First-principles data

We ran DFT-r2SCAN on Sn3Ir6Ge2B2 (P-62m) and found that its formation energy is -0.18 eV/atom. We ran DFT-r2SCAN on CaYPd6 (P4/mmm) and found that its formation energy is -0.70 eV/atom. We ran vdW-DF-cx on ReO2I2 (I4/mmm) and found that its formation energy is -0.91 eV/atom. We ran r2SCAN+rVV10 on antiperovskite InLa3N (Pm-3m) and found that its formation energy is -1.06 eV/atom. We ran DFT (LDA) on lanthanum dititanate (Fd-3m) and found that its formation energy is -3.64 eV/atom. We ran r2SCAN+rVV10 on lithium orthoniobate (P2/c) and found that its formation energy is -2.66 eV/atom. We ran r2SCAN+rVV10 on CdCl2O6 (Fdd2) and found that its formation energy is -0.30 eV/atom. We ran r2SCAN+rVV10 on the potassium sodium tantalum telluride KNa2TaTe4 (I-42m) and found that its formation energy is -0.81 eV/atom. When ScMgGa (P-62m) is calculated with DFT-PBE, the formation energy is -0.42 eV/atom. When disilicon dinitride oxide (Cmc21) is calculated with DFT-r2SCAN, the formation energy is -1.83 eV/atom. In experiments on it, the formation enthalpy is -888 kJ/mol, or -1.84 eV/atom (powder, 298.15 K, Knudsen-cell mass spectrometry). When the thallium lutetium sulfide TlLuS2 (P63/mmc) is calculated with r2SCAN+rVV10, the formation energy is -1.69 eV/atom. We ran DFT-r2SCAN on the magnesium scandium aluminum oxide MgScAlO4 (P2/m) and found that its formation energy is -3.39 eV/atom. We ran DFT-r2SCAN on RbKSiF6 (F-43m) and found that its formation energy is -3.41 eV/atom. We ran DFT-r2SCAN on the thorium iridium boride ThIr3B2 (P6/mmm) and found that its formation energy is -0.74 eV/atom. We ran DFT-PBE on intermetallic Th3Ga4 (Immm) and found that its formation energy is -0.57 eV/atom. We ran DFT-r2SCAN on intermetallic La2Rh2In (P4/mbm) and found that its formation energy is -0.78 eV/atom.